First-principles data

1. AlInMgO₄ (Imma), +2% uniaxial strain parallel to [001]: HSE06@PBE calculated Eg (direct) 4.292 eV
2. InScO₃ (P6₃/mmc): HSE03 calculated Eg (direct) 3.691 eV
3. SiGe (P3m1), -1% equibiaxial strain in (10-10): GW (G0W0@LDA) calculated Eg (direct) 1.198 eV
4. V2O5 (P-1), +3% biaxial strain in the (100) plane: hybrid DFT (HSE06) calculated Eg (direct) 2.961 eV [experiment: unstrained V2O5 (Pmmn): smallest direct gap 2.3 eV (powder, diffuse reflectance)]
5. Ru₄GeSi₃ (R3), +1.5% uniaxial strain parallel to [0001]: GW (G0W0@PBE) (remark: doubtful: the step to a band edge, which was taken from another method's bands, may not hold here) calculated Eg (direct) 0.342 eV
6. TiBaO₃ (Amm2), +1.5% equibiaxial strain in (001): hybrid DFT (HSE06) calculated Eg (direct) 4.377 eV [experiment: unstrained TiBaO3 (tetragonal, P4mm): smallest direct gap 3.13 eV (single crystal, 298 K, from k^2 extrapolation, optical absorption edge)]
7. Ba₄KSb₃O (I4/mcm): HSEsol calculated Eg (direct) 1.700 eV
8. TaSbO₅ (Cmcm): hybrid DFT (HSE06) calculated Eg (direct) 2.891 eV
9. AlInSb₂ (P-4m2): HSE06@PBE calculated Eg (direct) 1.066 eV
10. AgK₃O₂ (Pn-3m), under 4 GPa: DFT-PBEsol (remark: doubtful: the gap is so narrow that the bands may be crossed or inverted) calculated Eg (direct) 0.230 eV
11. ZrHfO₄ (Cmmm): PBEsol0 calculated Eg (direct) 6.015 eV
12. SnO₂ (P3₁21): HSE06@PBE calculated Eg (direct) 3.288 eV [experiment: SnO2 (P42/mnm): band gap 3.6 eV (0 K)]
13. TiZrPb₂O₆ (R3m): r2SCAN0 calculated Eg (direct) 5.324 eV
14. MgSeO (R3), at the lattice parameters of MgTeO: HSE06@PBE calculated Eg (direct) 2.330 eV
15. Mg2CdZn2Se5 (R3m): PBE+D3 calculated Eg (direct) 1.123 eV
16. LaAl2GaO6 (R3): GW (G0W0@PBEsol) calculated Eg (direct) 6.003 eV
17. HfGe₄SiN₈ (R3m), -0.8% equibiaxial strain in (10-10): SCAN calculated Eg (direct) 2.367 eV
18. Ti₃PbSr₂O₉ (P4/mmm): hybrid DFT (HSE06) calculated Eg (direct) 3.362 eV
19. hexagonal diamond Si (P63/mmc): SCAN calculated Eg (direct) 1.419 eV [experiment: Si (diamond structure, Fd-3m): smallest direct gap 3.35 eV (at Gamma point)]
20. In₇P₅As₂ (C2), C2-ordered, unlike-pair fraction 52%: HSEsol calculated Eg (direct) 0.963 eV
21. TiHfLaKO₆ (Pmm2): DFT-PBE calculated Eg (direct) 2.529 eV
22. orthorhombic ZnSiN₂ (Pna2₁): HSE06@PBE calculated Eg (direct) 5.199 eV
23. YTeI, two-dimensional structure: hybrid DFT (HSE06) calculated Eg (direct) 3.219 eV
24. La₂O₃ (Ia-3), at the lattice parameters of Gd₂O₃: PBE0 calculated Eg (direct) 5.819 eV [experiment: La2O3 (C-form, Ia-3): optical gap 5.6 eV (film, onset of strong absorption, UV absorption edge)]